## Fe2PdPt6 [C2/m]
SevenNet-0 (machine-learned potential) results
formation enthalpy: -0.1 eV per atom

## rhombohedral Ba4O3 [R-3m], P = 4 GPa
mBEEF results
volume: 24 Å³ per atom

## C10H7Br2NO3S [P-1]
r²SCAN+D3(BJ) results
volume: 12 Å³ per atom
measured: volume 13.14 Å³/atom (293 K, diffraction)

## tetragonal Co3Ni2 [P4/mmm]
DFT-r2SCAN results
mean density of states in a window of roughly ±0.2 eV centred on EF: 0.757 states/eV per atom
spin polarization near EF: -63.16 %
maximum local spin moment: 1.916 μB

## L12 Ni3Ge
DFT-r2SCAN results
mean density of states in a window of roughly ±0.2 eV centred on EF: 0.583 states/eV per atom
Fermi velocity averaged over the Fermi surface: 1.506 10⁵ m/s
polycrystalline shear modulus in the Voigt-Reuss-Hill approximation: 96.18 GPa
polycrystalline Young's modulus (Hill): 251.0 GPa
C11: 309.5 GPa
C12: 167.2 GPa
measured: C11 263 GPa (single crystal), C12 143 GPa (L12)

## trigonal Hg3RbNa2BiAs [P3m1]
DFT-PBEsol results
formation enthalpy: -0.2 eV per atom

## CaMnF6 [P312]
rSCAN results
net magnetic moment μ: 0.4 μ_B/atom

## rhombohedral ZrNb3Se8 [R-3m], +2.4% biaxial strain parallel to (0001)
GFN1-xTB (tight binding) results
remark: doubtful: it relaxed to a cell whose proportions differ from the given one's by over 8%
volume: 20 Å³ per atom